First-principles data

1. Ge4Si5C3 (P3m1), at 6 GPa: r2SCAN+D3(BJ) lattice constant a 3.563 Å, lattice constant c 17.37 Å, density 4.061 g/cm³, mean distance to the nearest neighbour 2.061 Å, shortest distance from Ge to its first shell of neighbours 1.969 Å, longest distance from Ge to its first shell of neighbours 2.358 Å
2. alpha-nickel monosulfide (P6₃/mmc, #194), ε_biax = +2.4% in the (0001) plane, all other strains zero: LDA calculated band gap 0.00 eV; vs lab value: unstrained NiS (hexagonal NiAs-type, low-temperature phase, P63/mmc): band gap 0.15 eV (single crystal, optical reflectivity)
3. SnPbSeTe (Pm, #6): HSE06@PBE (remark: doubtful: the step to a band edge, which was taken from another method's bands, may not hold here) calculated band gap 0.38 eV
4. MoSTe, ultrathin sheet: PBEsol lattice constant a 3.317 Å, mean distance to the nearest neighbour 2.508 Å, height between the outermost atoms 3.370 Å
5. Zn3InGaO6 (R3m), +1.5% uniaxial strain along [0001]: PBE+D3(BJ) calculated band gap 0.88 eV; vs lab value: Zn3InGaO6 (amorphous): optical gap 2.95 eV (298 K, nominal target composition, film Zn content differs, Tauc plot)
6. SiC (silicon carbide) (P6̄m2, #187), ε_biax = +2.4% in the (0001) plane: r2SCAN+rVV10 (remark: without LO-TO splitting) highest zone-center phonon frequency 934 cm-1; vs lab value: unstrained SiC (3-layer polytype, F-43m): highest zone-centre phonon 795 cm⁻¹ (Raman)
7. GaAlNP (P3m1, #156), ε_biax = -2% in the (0001) plane: r2SCAN volume 14.6 Å³/atom
8. W2TaSi3 (Cm): PET-OMAD-S (machine-learned potential) formation energy -0.32 eV/atom
9. Sb2S3, sheet: r2SCAN calculated smallest direct gap 1.572 eV
10. ZrS₂ (zirconium(IV) sulfide) (P6₃/mmc, #194): LDA (VWN) calculated band gap 0.00 eV; vs lab value: ZrS2 (phase not stated): band gap 1.68 eV (indirect)
11. Ca₃Mn₂CrO₈ (P2₁, #4): r2SCAN net magnetic moment 0.71 μB/atom
12. Mg₈Fe₄B (Fd3̄m, #227): PBE formation energy 0.17 eV/atom
13. KBiTi₂O₆ (Fm3̄m, #225), with the lattice vectors of KBiHf₂O₆: HSEsol calculated smallest direct gap 2.502 eV; vs lab value: unstrained K0.5Bi0.5TiO3 (alloy, P4mm): optical gap 3.01 eV (ceramic, direct, UV-visible)
14. LiFeS₂O₈ (C2/m, #12): SevenNet-l3i5 (machine-learned potential) (remark: without LO-TO splitting) highest zone-center phonon frequency 1226 cm-1
15. CoCuRh₄O₈ (F4̄3m, #216), under uniaxial strain of -1.5% in the [001] direction: PBEsol volume 10.7 Å³/atom
16. pyrite-type silicon dioxide: PBEsol density 4.514 g/cm³, mean distance to the nearest neighbour 1.821 Å, lattice constant a 4.455 Å, mean distance from the O site to its 3 nearest neighbours 1.821 Å; vs lab value: SiO2 (moganite, C2/c): density 2.52 g/cm³